Calculated properties

MoNb₃W₂ (space group #10), +1.5% uniaxial deformation along [001]
functional: DFT (r2SCAN)
remark: without LO-TO splitting
highest zone-center phonon frequency: 242 cm-1

NaO₂Sc (space group #141)
functional: DFT (LDA)
calculated smallest direct gap: 3.465 eV

alpha-PbO2-type germanium dioxide (space group #60), (001) plane strained biaxially by +0.75%
functional: PET-MAD-S 1.6+D3(BJ) (machine-learned potential)
volume: 9.2 Å³/atom
experiment: unstrained GeO2 (P42/mnm): volume 9.20 Å³/atom (diffraction)

Cs₂I₆Po (space group #87)
functional: DFT (PBEsol)
mean electron effective mass: 0.27 m_e

Mg₂NiPd (space group #225)
functional: DFT (LDA)
formation energy: -0.41 eV/atom

Y2RuNiZn (space group Imm2), +2% biaxial strain in the (001) plane, other dimensions held
functional: DFT (PBEsol)
lowest optical phonon at the zone centre (negative if imaginary): 91.69 cm⁻¹

PbS₄Sn₂Zn (space group #8), (100) plane strained biaxially by -3%
functional: PET-MAD-S 1.6 (machine-learned potential)
volume: 25.0 Å³/atom

CrMn₃Mo₂ (space group #166), (0001) plane strained biaxially by -0.5%
functional: hybrid DFT (HSE06)
density of states within about 0.2 eV of the Fermi level: 0.871 states/eV per atom
energy relative to the unstrained cell: 0.762 meV/atom
mean in-plane stress, positive in tension: -2.432 GPa

BCaMg₂N₃ (space group #194), (0001) plane strained biaxially by -1.5%
functional: SOGGA
volume: 13.8 Å³/atom

InAl4Sb5 (space group R3m)
functional: hybrid DFT (HSE06)
calculated band gap: 1.47 eV

CsAcSe2 (space group P63/mmc), +0.8% biaxial strain in the (11-20) plane
functional: MACE-MPA-0 (machine-learned potential)
volume: 40.1 Å³/atom

Br₆NaRb₂Tl (space group #148), in the NaRb₂TlCl₆ lattice
functional: DFT (PBEsol)
mean electronic relative permittivity: 4.085
long-wavelength refractive index (mean over directions): 2.021